r2SCAN gives LaRhGe (lanthanum rhodium germanide) (Pnma, #62) a volume of 20 Å³/atom. r2SCAN+rVV10 gives Rb<sub>2</sub>Pt<sub>3</sub>Se<sub>4</sub> (rubidium platinum selenide) (Fddd, #70) a volume of 27 Å³/atom. r2SCAN+rVV10 predicts that SnI<sub>2</sub> (tin(II) iodide) (P-3m1, #164) has a volume of 41 Å³/atom. HSE06 predicts that LaLuO<sub>3</sub> (lanthanum lutetium oxide) (P2<sub>1</sub>/m, #11) has a volume of 15 Å³/atom. r2SCAN predicts that HfV2 (I41/amd) (no spin) has a volume of 16 Å³/atom. In the lab, HfV2 (Fd-3m) shows a volume of 16.97 Å³/atom (diffraction). r2SCAN gives SrOs2Sb2 (I4/mmm) (no spin) a volume of 23 Å³/atom. PBE predicts that LaAuO (lanthanum gold oxide) (P4/nmm, #129) has a volume of 21 Å³/atom. PBE predicts that Sc<sub>2</sub>Ni<sub>3</sub>B<sub>6</sub> (scandium nickel boride) (Cmmm, #65) has a volume of 10 Å³/atom. PBE gives UAsS (P4/nmm, #129) a volume of 20 Å³/atom. As measured, it has a volume of 20.18 Å³/atom (diffraction). r2SCAN predicts that the Sc-Pt-In compound Sc<sub>2</sub>Pt<sub>3</sub>In (P-3m1, #164) has a volume of 18 Å³/atom. r2SCAN+U predicts that CoFeSiO<sub>4</sub> (Cmc2<sub>1</sub>, #36) has a volume of 10 Å³/atom. r2SCAN gives LiF (lithium fluoride) (Pm-3n, #223) a volume of 12 Å³/atom. As measured, LiF (Fm-3m) has a volume of 8.17 Å³/atom (diffraction). PBEsol gives Y2NiGe2 (C2/m) a volume of 19 Å³/atom. r2SCAN predicts that K<sub>2</sub>Pd<sub>3</sub>Te<sub>4</sub> (potassium palladium telluride) (Fmmm, #69) has a volume of 31 Å³/atom. r2SCAN+U predicts that Mg<sub>4</sub>MnO<sub>5</sub> (magnesium manganese oxide) (I4/m, #87) has a volume of 10 Å³/atom. PBE predicts that the Gd-Mg compound GdMg<sub>7</sub> (R-3m, #166) has a volume of 24 Å³/atom. r2SCAN+rVV10 predicts that BaZnCl4 (Pnna) has a volume of 28 Å³/atom. In experiments on BaZnCl4 (Pbcn), the volume is 28.37 Å³/atom (diffraction). r2SCAN+rVV10 predicts that Ba3P14 (C2) has a volume of 27 Å³/atom. When Ba3P14 (P21/c) is measured, the volume is 24.94 Å³/atom (diffraction). r2SCAN gives Cs<sub>4</sub>RbI<sub>5</sub> (cesium rubidium iodide) (I4/m, #87) a volume of 57 Å³/atom. r2SCAN gives Mn<sub>2</sub>FeGe<sub>2</sub> (manganese iron germanide) (Pmma, #51) a volume of 14 Å³/atom. r2SCAN+rVV10 gives LuZnPS (P6<sub>3</sub>mc, #186) a volume of 20 Å³/atom. r2SCAN gives CeRhGe<sub>2</sub> (cerium rhodium germanide) (Cmcm, #63) a volume of 20 Å³/atom. r2SCAN gives TiInB (titanium indium boride) (P6<sub>3</sub>/mmc, #194) a volume of 15 Å³/atom. r2SCAN gives the Lu-Y-Ni-Pb compound LuY<sub>2</sub>Ni<sub>3</sub>Pb<sub>3</sub> (Amm2, #38) a volume of 20 Å³/atom.